| Crystal | Symmetry | System | lab value | Method | Result |
|---|---|---|---|---|---|
| LaNa3Br6 | P21/c, No. 14 | - | - | r²SCAN+rVV10 | magnetic moment per atom 0.0 Bohr magnetons per atom |
| MoCsF6 | C2/m, No. 12 | - | - | PBE | volume per atom 20 Å³/atom |
| AlNaGe | P4/nmm, No. 129 | - | - | r²SCAN | D_calc 3.22 g/cc; E_compound − E_competing phases -120 meV atom⁻¹; atomization energy per atom 3.11 eV per atom; electronic density of states at the Fermi level N(EF) 0.10 per eV per atom |
| Ag3TeBr | R3, No. 146 | - | - | r²SCAN+rVV10 | magnetic moment per atom 0.0 Bohr magnetons per atom |
| Cd2Rh2Zr5Mg3 | F-43m, No. 216 | - | - | r²SCAN | D_calc 6.28 g/cc; E_compound − E_competing phases -12 meV atom⁻¹; atomization energy per atom 4.25 eV per atom; electronic density of states at the Fermi level N(EF) 0.59 per eV per atom |
| ordered TaTe0.5Se1.5 | P3m1, No. 156 | - | - | optB86b-vdW | D_calc 8.75 g/cc; electronic density of states at the Fermi level N(EF) 0.964 per eV per atom |
| VOF | Pca21 | - | - | PBE | shear modulus μ 65 GPa; Young's modulus (Y) 169 GPa |
| MnK4O3I2 | C2/m, No. 12 | - | - | r²SCAN+rVV10 | formation energy -1.8 eV per atom |
| mercuric telluride | F-43m, No. 216 | - | density = 8.07 g/cm³ (coloradoite, natural mineral), cohesive energy = 1.6 eV per atom (298 K) | PBE | D_calc 7.41 g/cc; E_compound − E_competing phases -175 meV atom⁻¹; atomization energy per atom 1.47 eV per atom; electronic density of states at the Fermi level N(EF) 0.01 per eV per atom |
| LaAgAu | Imm2 | - | - | r²SCAN | bulk modulus 68 GPa |
| ferrous oxide | P42/mmc, No. 131 | double counting: following, kelvin: 600 | - | PBEsol+DMFT at 600 K, paramagnetic | PM-state E_gap (DMFT) 1.1 eV; maximum persistent local magnetic moment along one axis in the paramagnetic state (DMFT) 3.8 μ_B; maximum DMFT instantaneous local moment √⟨m_z²⟩ 3.86 μ_B |
| ZnCu2Na2Te3 | P63mc, No. 186 | - | - | r²SCAN | bulk modulus 38 GPa |
| Ag2CdO4 | Pbcm | - | - | HSE06 | calculated smallest direct gap 1.70 eV |
| Cs2TiAl2As4 | P42/mcm | - | - | r²SCAN+rVV10 | shear modulus μ 23.6 GPa; Young's modulus (Y) 57 GPa |
| BiNiO3 | R3c | - | - | r²SCAN+U+rVV10 | formation energy -1.2 eV per atom |
| germanium oxide | I4/m, No. 87 | - | GeO2 (phase not stated): density = 4.25 g/cm³; GeO2 (rutile, P42/mnm): band gap = 4.68 eV (10 K, optical absorption) | HSE06 | calculated smallest direct gap 5.05 eV; D_calc 5.12 g/cc; E_compound − E_competing phases 50 meV atom⁻¹ |